Calculated properties

Within HSE06 with spin-orbit coupling, tetragonal As2CuIn3Se2 (space group P-4m2, #115) is found to have a calculated band gap of 0.38 eV.
Within G0W0 with spin-orbit coupling, hexagonal AsBBa3O3 (space group P6_3/mmc, #194) is found to have a calculated band gap of 2.92 eV.
Within hybrid DFT (HSE06), tetragonal Ga2GeN4Zn (space group I-42m, #121) is found to have a calculated band gap of 3.04 eV. Measurements on Ga2GeN4Zn (alloy, P63mc) find a band gap of 3.02 eV.
Within DD-r²SCANH with spin-orbit coupling, orthorhombic BaGaLaO4 (space group P2_12_12_1, #19) is found to have a calculated band gap of 6.74 eV.
orthorhombic strontium zirconium trioxide (space group Pnma, #62) was studied in QSGW, where its calculated band gap equals 7.16 eV.
Within DFT (r2SCAN), monoclinic Bi2Pt3Se2 (space group C2/m, #12) is found to have a calculated band gap of 0.00 eV.
Within hybrid DFT (HSE06), tetragonal Si2Te (space group I-42m, #121) is found to have a calculated band gap of 0.10 eV.
Within DFT (r2SCAN), Hf3Zr2Si4 (space group P21/c) is found to have a calculated band gap of 0.00 eV.